DFT results

We ran BEEF-vdW on monoclinic CrCl<sub>3</sub> and found that its magnetic moment is 0.75 μB/atom. When CrCl3 (R-3) is measured, the saturation moment per atom is 0.72 μB (in a saturating field, magnetometry).